Within PBE+D3, antifluorite Rb2O (Fm-3m) is found to have an atomic volume of 25.7 Å^3/atom. In experiments on Rb2O (Fm-3m), the volume is 25.52 Å³/atom (diffraction). alpha-chromic oxide was studied in DFT (r2SCAN), where its atomic volume equals 9.6 Å^3/atom. Experiment gives it a volume of 9.64 Å³/atom (298 K, diffraction). 8H hexagonal perovskite LiBa4Ta3O12 was studied in r2SCAN+D4, where its atomic volume equals 13.8 Å^3/atom. As measured, it has a volume of 13.91 Å³/atom (diffraction). Within r2SCAN0, PdSn2 (I41/acd) is found to have an atomic volume of 21.4 Å^3/atom. In experiments on it, the volume is 21.37 Å³/atom (diffraction). wurtzite InN (P63mc) was studied in revPBE, where its atomic volume equals 16.4 Å^3/atom. When it is measured, the volume is 15.39 Å³/atom (diffraction). Mg10Si3O14(OH)4 (Pnn2) was studied in DFT (PBEsol), where its atomic volume equals 8.9 Å^3/atom. When Mg10Si3O14(OH)4 (Pnn2) is measured, the volume is 8.94 Å³/atom (diffraction). beta-lithium gallium oxide was studied in AM05, where its atomic volume equals 10.9 Å^3/atom. Experiment gives LiGaO2 (Pna21) a volume of 10.75 Å³/atom (diffraction). thortveitite-type manganous pyrophosphate was studied in DFT (PBEsol), where its atomic volume equals 11.4 Å^3/atom. In experiments on it, the volume is 11.45 Å³/atom (diffraction). Within PBE+D3, hP12-tungsten diboride is found to have an atomic volume of 9.0 Å^3/atom. When it is measured, the volume is 8.91 Å³/atom (diffraction). Within DFT (PBE), spinel ZnSc2S4 is found to have an atomic volume of 20.9 Å^3/atom. Within r2SCAN0, ErCl3 (C2/m) is found to have an atomic volume of 31.2 Å^3/atom. Tl2Hg3Te4 (C2/c) was studied in vdW-DF-cx, where its atomic volume equals 31.2 Å^3/atom. As measured, Tl2Hg3Te4 (C2/c) has a volume of 31.42 Å³/atom (293 K, diffraction).